Calculated properties

cubic K2SiF6 (space group Fm-3m), (110) surface, 5.7 Å film
functional: LDA
ionisation energy: 8.33 eV

C54 TiSi2, (001) slab, t_film = 8.5 Å
functional: GGA-PBEsol
WF: 3.78 eV
observed: TiSi2 (Fddd): work function = 3.95 eV

RuNi (space group P4/mmm, no. 123), (110) slab, t_film = 5.4 Å
functional: r²SCAN
WF: 4.79 eV

MgCdZn2O4 (space group Amm2, no. 38)
functional: r2SCAN+D3(BJ)-ATM
remark: doubtful: it includes the strain energy of another functional's geometry
formation energy from the elements: -1.77 eV/atom

SrPdZnSi2 (space group I-4m2, no. 119), Cu dopant on a Zn site, 1 out of 5
functional: GGA-PBE
unit cell dimension a: 4.278 Å
c: 10.22 Å
mean dopant-site bond length (CN = 4): 2.455 Å
ΔV_atom/V_atom: -0.587 %

K3Zn2HgSb3 (space group R32, no. 155)
functional: PET-OMat-S (machine-learned potential)
polycrystalline transverse sound velocity: 1.787 km/s
θD^el: 182.0 K

Al6P3Sb2As (space group Pm, no. 6)
functional: r²SCAN
ΔE_mix vs. Pm Al2PAs and Pm Al2PSb: 16.54 meV/atom

ZrPtSi2 (space group Pmn21, no. 31)
functional: PET-MAD-S 1.6 (machine-learned potential)
atomic volume: 15.7 Å3/atom

LaLuRh6B4 (space group P6/mmm)
functional: GGA-PBE
polycrystalline transverse sound velocity: 3.244 km/s
θD^el: 452.4 K

Mo4Se5Te3 (space group P3m1), As substituting for Se (site 2 of 5), 1 in 15
functional: GGA-PBEsol
calculated HOMO-LUMO gap: 0.000 eV

CaF2-type CoSi2, (111) slab, t_film = 9.3 Å
functional: MACE-MPA-0 (machine-learned potential)
γ_surf: 1.50 J/m^2

TiMoSe4 (space group P-6m2, no. 187), neutral vacancy on the Mo sublattice, 24 atoms per supercell, pure elements as reference
functional: LDA
E_form: 5.30 eV

Pt2Si3 (space group P63/mmc, no. 194), (11-20) slab, t_film = 3.9 Å
functional: PET-OMat-S (machine-learned potential)
γ_surf: 1.08 J/m^2

CuPt-ordered InGaP2, (11-20) slab, t_film = 8.0 Å
functional: HSE06@PBE
electron affinity χ: 3.74 eV

Mg3Au (space group P63/mmc, no. 194), (0001) slab, t_film = 12.8 Å
functional: GGA-PBE
WF: 3.32 eV

WMoS2Se2 (space group Cm, no. 8), 2D sheet, 1 layer thick
functional: HSE06@PBE
electron affinity χ: 3.58 eV

AgAu2 (space group Immm, no. 71)
functional: GGA-PBEsol
formation energy from the elements: -0.05 eV/atom

AgAlAs2P2 (space group C2, no. 5), Se dopant on an As site, 1 out of 8
functional: r2SCAN+D3(BJ)
calculated largest Eg near the Fermi energy: 0.470 eV
calculated HOMO-LUMO gap: 0.000 eV

In4Se3S (space group C2/m, no. 12), 2D sheet, 1 layer thick
functional: r2SCAN+D3(BJ)
remark: doubtful
ionisation energy: 6.35 eV

chalcopyrite CuAlS2
functional: r²SCAN
unit cell dimension a: 5.293 Å
c: 10.46 Å
density ρ: 3.503 g/cm^3
mean distance to the closest neighbouring atom: 2.272 Å
minimum interatomic distance: 2.261 Å
observed: a = 5.323, c = 10.44 Å (chalcopyrite, 298 K), density = 3.47 g/cm³ (chalcopyrite)

In2GaAs2Sb (space group P3m1, no. 156), (11-20) slab, t_film = 6.5 Å
functional: GGA-PBEsol
ionisation energy: 4.90 eV

brookite TiO2 (space group Pbca, no. 61)
functional: Buckingham (force field)
atomic volume: 10.6 Å3/atom
observed: volume = 10.72 Å³/atom (diffraction)

Al2Si2O7 (space group C2/c, no. 15), (001) slab, t_film = 13.2 Å
functional: r²SCAN
calculated energy band gap: 5.46 eV

HfSnS4, (110) film, about 8 Å thick ({100} on the underlying cubic axes), with Te for the outermost S
functional: GGA-PBE
ionisation energy: 5.44 eV

RuCoAl2 (space group P4/mmm, no. 123), (110) slab, t_film = 4.1 Å
functional: PW91
remark: doubtful: it includes the strain energy of another functional's geometry
γ_surf: 2.24 J/m^2

LaYCo4Au4As4 (space group Pm, no. 6)
functional: GGA-PBEsol
net magnetic moment μ: 0.08 Bohr magnetons per atom

InGaAlP3 (space group P3m1), (11-20) surface, 7.9 Å film
functional: GGA-PBEsol
ionisation energy: 5.46 eV

LaSe, (110) film, about 8 Å thick
functional: GGA-PBEsol
WF: 2.56 eV

Sb2OTe2 (space group C2/m), sheet, 2 layers
functional: PBE+D3(BJ)
ionisation energy: 4.49 eV

Ga4SeS3 (space group P3m1, no. 156), neutral Ga antisite on the Se site, 32-atom supercell
functional: PBE+D3(BJ)
avg. 1NN radial relaxation around the defect (+ outward, − inward): -0.030 Å
maximum host-atom displacement Δr_max: 0.149 Å

CoNiH2 (space group P4/mmm, no. 123)
functional: LDA (VWN)
remark: doubtful: it includes the strain energy of another functional's geometry
ΔE_mix vs. Fm-3m NiH and Fm-3m CoH: 38.19 meV/atom

BaCr2As2 (space group I4/mmm, no. 139), (101) slab, t_film = 3.9 Å
functional: GGA-PBE
remark: not the ground state
WF: 3.88 eV